Sr4RhAg3 (space group R-3m) by HISS -> density of electronic states g(E) within roughly 0.2 eV on either side of the Fermi level 0.434 states/eV per atom, arithmetic mean of the Voigt and Reuss shear moduli 14.72 GPa, VRH-averaged elastic modulus E 38.23 GPa, elastic stiffness c11 48.69 GPa, elastic stiffness c12 24.67 GPa, elastic stiffness c13 20.40 GPa
monoclinic Co₄Ge (space group C2/c, #15), non-spin-polarized by HSE06 (remark: doubtful: it includes the strain energy of another functional's geometry) -> energy relative to the ferromagnetically initialized state 954.2 meV per Co atom
tetragonal Fe₄CrV₅ (space group P4/mmm, #123) by rVV10 (remark: doubtful) -> volume per atom 12.1 Å^3/atom
orthorhombic AlGaBP₃ (space group Imm2, #44) by DSH -> computed direct band gap 1.659 eV
monoclinic Hg₂Cs₂S₃ (space group C2/m, #12) by PET-OMAD-S (machine-learned potential) (remark: without LO-TO splitting) -> highest Γ-point phonon frequency 315 cm⁻¹
CdI2-type nickel(IV) oxide by LDA -> computed VBM–CBM gap 0.65 eV
trigonal Pt₂TiS₂Se₄ (space group P3m1, #156), external pressure of 1 GPa by GFN1-xTB (tight binding) (remark: doubtful: it relaxed to a cell whose proportions differ from the given one's by over 8%) -> volume per atom 17.7 Å^3/atom
cubic NiMoNb₂ (space group Fm3̄m, #225) by SOGGA11 -> density of electronic states g(E) within roughly 0.2 eV on either side of the Fermi level 1.204 states/eV per atom, average band velocity magnitude at E_F 3.221 10⁵ m/s, arithmetic mean of the Voigt and Reuss shear moduli 48.74 GPa, VRH-averaged elastic modulus E 134.2 GPa, elastic stiffness c11 233.0 GPa, elastic stiffness c12 155.3 GPa
orthorhombic NiCo₃Lu₂Si₄ (space group Ibam, #72), ordering with Ibam symmetry, 25% of pairs unlike by HSE06 -> computed VBM–CBM gap 0.00 eV
monoclinic Ge₇Si₅ (space group Pm, #6) by PET-MAD-S 1.6 (machine-learned potential) -> arithmetic mean of the Voigt and Reuss shear moduli 45.83 GPa, VRH-averaged elastic modulus E 114.1 GPa, Poisson's ratio (Voigt–Reuss–Hill average) 0.244, empirical-model Hv 6.920 GPa, speed of sound (longitudinal, polycrystalline) 5.715 km s⁻¹, shear sound speed (polycrystalline) 3.324 km s⁻¹
rhombohedral Ca₂LiNaCl₆ (space group R3, #146) by PBEsol -> volume per atom 24.3 Å^3/atom
GaSeBr7 (space group Pc), -1% uniaxial strain along [100] by rev-vdW-DF2 -> computed VBM–CBM gap 1.98 eV
Hf3Mn5Zn2 (space group Amm2) by PET-OMat-S (machine-learned potential) -> arithmetic mean of the Voigt and Reuss shear moduli 53.75 GPa, VRH-averaged elastic modulus E 139.2 GPa, Poisson's ratio (Voigt–Reuss–Hill average) 0.295, speed of sound (longitudinal, polycrystalline) 4.179 km s⁻¹, shear sound speed (polycrystalline) 2.255 km s⁻¹, Debye characteristic temperature from elastic data 305.4 K
tetragonal SnPb₄S₃Se₂ (space group I4/mmm, #139), +3.6% (110) biaxial strain by PBEsol -> strain energy per atom 27.58 meV/atom, average in-plane normal stress (+ tensile, − compressive) 4.180 GPa
Au2InSn (space group Cm) by BEEF-vdW (remark: doubtful: it includes the strain energy of another functional's geometry) -> enthalpy of formation -0.06 eV atom⁻¹
tetragonal Al₈Ag₂Ni₃Rh₃ (space group P4/mmm, #123), with the lattice vectors of Rh₃Ni₃Cu₂Al₈ by r2SCAN -> bulk modulus 219 GPa
monoclinic OsRb₄O₄ (space group C2/m, #12) by r2SCAN -> enthalpy of formation -1.42 eV atom⁻¹
stannite Cu2CdSiTe4 (space group I-42m), +1.2% biaxial strain in the (110) plane by PBEsol -> volume per atom 27.8 Å^3/atom
Cd2SiGeP3As (space group P1) by TASK -> computed VBM–CBM gap 1.81 eV
triclinic Cd₂Ba₇Li₂P₁₂O₄₀ (space group P1̄, #2) by MACE-MPA-0 (machine-learned potential) -> arithmetic mean of the Voigt and Reuss shear moduli 23.11 GPa, VRH-averaged elastic modulus E 57.94 GPa, Poisson's ratio (Voigt–Reuss–Hill average) 0.254, speed of sound (longitudinal, polycrystalline) 4.262 km s⁻¹, shear sound speed (polycrystalline) 2.449 km s⁻¹, Debye characteristic temperature from elastic data 327.4 K
monoclinic Ti₄HfN (space group C2/c, #15), +3.6% (010) biaxial strain, out-of-plane dimension fixed by r2SCAN -> density of electronic states g(E) within roughly 0.4 eV on either side of the Fermi level 0.895 states/eV per atom, strain energy per atom 36.95 meV/atom, average in-plane normal stress (+ tensile, − compressive) 9.802 GPa
scheelite-type CaMoO4 (space group I41/a), at 8 GPa by r2SCAN -> volume per atom 12.0 Å^3/atom; vs experimental value: CaMoO4 (I41/a) at ambient pressure: volume = 12.99 Å³/atom (298 K, diffraction)
tetragonal RuNiSrGe₂ (space group I4̄m2, #119), -1.6% (100) biaxial strain by PBEsol -> density of electronic states g(E) within roughly 0.2 eV on either side of the Fermi level 0.395 states/eV per atom, strain energy per atom 4.712 meV/atom, average in-plane normal stress (+ tensile, − compressive) -2.577 GPa
Ba3RhC3N3 (space group P63/m), at 6 GPa by r2SCAN -> volume change -8.949 %
trigonal Ca₃STe₂ (space group P3̄m1, #164) by HSE06 -> electron effective mass 0.36 m_e
rhombohedral elemental phosphorus, -2% (0001) biaxial strain by r2SCAN+rVV10 -> volume per atom 15.5 Å^3/atom; vs experimental value: unstrained P (Cmce): volume = 19.03 Å³/atom (293 K, diffraction)
tetragonal FeCuSb (space group P4/nmm, #129) by LDA -> net magnetization 0.72 μ_B/atom; vs experimental value: saturation moment per atom = 0.5667 μB (polycrystal, 2 K, SQUID magnetometry)
tetragonal LaNaK₂F₆ (space group I4/m, #87), -0.75% (001) biaxial strain by SevenNet-l3i5 (machine-learned potential) -> strain energy per atom 0.330 meV/atom, average in-plane normal stress (+ tensile, − compressive) -0.376 GPa
Sn₂SeTe, free-standing 2D crystal, in-plane ε_xx = ε_yy = +2% by vdW-DF3-opt2 -> computed VBM–CBM gap 1.06 eV
monoclinic Ag₃Au₈ (space group C2/m, #12) by PBEsol (remark: without LO-TO splitting) -> highest Γ-point phonon frequency 156 cm⁻¹
cubic SnV₁₂As₃ (space group Fm3̄, #202) by r2SCAN -> density of electronic states g(E) within roughly 0.4 eV on either side of the Fermi level 0.842 states/eV per atom
hexagonal SiGe (space group P6̄m2, #187), -0.75% (101̄0) biaxial strain by PBEsol (remark: doubtful: the gap is so narrow that the bands may be inverted) -> harmonic average of the effective mass of holes over crystal directions 0.181 m_e